First-principles data

Formula; Symmetry; System; Functional; Remark; Atomic volume [Å³/atom]; measured
cubic PbSiO₃; No. 221; -; HSE06; -; 10.1; PbSiO3 (P2/c): volume 14.79 Å³/atom (diffraction)
GeSi7; R3m; -; PBEsol; -; 20.3; -
tetragonal ZrNiCu; No. 107; -; MACE-MPA-0 (machine-learned potential); -; 15.3; -
tetragonal Si₂CGe; No. 115; -; r²SCAN; -; 15.1; -
monoclinic Li₂Ba₂ZrS₅; No. 12; +1% biaxial strain in the (001) plane; PBEsol; -; 22.8; -
tetragonal ScIn₂Al; No. 119; -; LAK; -; 22.1; -
tetragonal BeHg₃Te₄; No. 121; -; PET-OMat-S (machine-learned potential); -; 32.7; -
rhombohedral ordered Sn₀.₄Ge₀.₂Si₀.₄; No. 166; -0.8% biaxial strain in the (0001) plane; r²SCAN; -; 25.9; -
hexagonal LiNbTe₂; No. 194; -; PBEsol; -; 22.0; -
orthorhombic NaTaO₃; No. 65; -; PBEsol; -; 12.8; NaTaO3 (Pnma): volume 12.54 Å³/atom (diffraction)
tetragonal AgInS₂; -; -1.5% biaxial strain in the (001) plane; PET-OMat-S (machine-learned potential); -; 25.0; unstrained AgInS2 (I-42d): volume 24.16 Å³/atom (diffraction)
monoclinic Al₄Se₃O₂; No. 12; -; PBEsol; -; 16.1; -
Sr2Co2GaGe; P4mm; -; HSE06; doubtful: a missing or small moment may come from starting with too little spin, or none; 24.2; -
monoclinic BiSbSTe₂; No. 10; -; SCAN+rVV10; -; 30.7; -
trigonal Sr₃Ti₂PbO₉; No. 164; -; r²SCAN; -; 12.9; -
hexagonal BaZnSi; No. 194; -; PBEsol; -; 25.8; volume 26.90 Å³/atom (diffraction)
rhombohedral La₂InGaO₆; No. 148; -; HSE06; -; 12.9; -
hexagonal ZrAgAl; No. 187; +1.5% uniaxial strain along [0001]; SOGGA; -; 18.2; -
orthorhombic MgPd₂Ga; No. 63; -; r2SCAN+SOC; -; 14.9; -
orthorhombic Ba₂GaSi₃; No. 25; -; r2SCAN+SOC; -; 25.8; -
tetragonal SnGe₂SiTe₈; No. 81; -; HSE06; doubtful: it relaxed to a cell whose proportions differ from the given one's by over 8%; 37.1; -
rhombohedral NaScAg₂Cl₆; No. 146; -0.75% biaxial strain in the (0001) plane; PET-OMAD-S (machine-learned potential); -; 23.1; -
rhombohedral Cd₃Hg₂Se₂Te₃; No. 160; -; r²SCAN; -; 32.8; -
monoclinic LiSbS; No. 11; -; PBEsol; -; 22.7; -
monoclinic Ti₂TaAl₃; No. 10; -; TM; -; 16.0; -
orthorhombic V₆AlSn; No. 38; -; r²SCAN; -; 14.4; -
SrTiF5; C2/c; at 1.5 GPa; PBEsol; -; 15.9; -
Ti5Zr; P-62m; -; PET-OMAD-S (machine-learned potential); -; 17.7; -
trigonal CaLa₂Se₃; No. 164; -; PBEsol; -; 26.6; -
cubic Re₂CoGa; No. 216; -; OFR2; -; 13.5; -
rhombohedral HgGa₄P₄Te; No. 160; -; PBEsol; -; 22.4; -
FrOsF6; R-3m; +1% biaxial strain in the (10-10) plane; r2SCANh; -; 19.9; -